DFT results

We ran r²SCAN on double perovskite Ba₂MgOsO₆ (3 GPa) and found that its mean atomic volume is 12.9 Å³ per atom.

We ran r2SCAN+rVV10 on PbSiCTe (space group R3m) and found that its mean atomic volume is 26.6 Å³ per atom.

When MgSnAs₂ (space group R3m) (uniaxial strain ε = +1.5% along [0001]) is calculated with GGA-PBE, the mean atomic volume is 28.9 Å³ per atom.

When MgCdGa4O8 (space group F-43m) (+1% uniaxial strain along [110]) is calculated with GFN1-xTB (tight binding), the mean atomic volume is 11.6 Å³ per atom.

We ran LDA on TiSnS₄ (space group Imma) (uniaxial strain ε = -1% along [010]) and found that its mean atomic volume is 20.3 Å³ per atom.

When antifluorite dipotassium telluride is calculated with LDA, the mean atomic volume is 41.4 Å³ per atom. When it is measured, the volume is 46.50 Å³/atom (diffraction).

When Mg₃CdZn₂Te₆ (space group P3m1) is calculated with MACE-MPA-0+D3(BJ) (machine-learned potential), the mean atomic volume is 32.0 Å³ per atom.

We ran LDA on α-beryllium dichloride (space group Ibam) (+1.2% (001) biaxial strain) and found that its mean atomic volume is 20.7 Å³ per atom. Measurements on unstrained BeCl2 (Ibam) find a volume of 22.58 Å³/atom (diffraction).

We ran LDA on magnesium monoxide and found that its mean atomic volume is 9.2 Å³ per atom. As measured, it has a volume of 9.31 Å³/atom (296 K, diffraction).

When VWN (space group P4/nmm) is calculated with WC, the mean atomic volume is 11.0 Å³ per atom.

When SrZrSi₂ (space group Amm2) is calculated with MACE-MPA-0 (machine-learned potential), the mean atomic volume is 23.5 Å³ per atom.

When KW₃O₉ (space group P6mm) is calculated with GGA-PBE, the mean atomic volume is 14.3 Å³ per atom.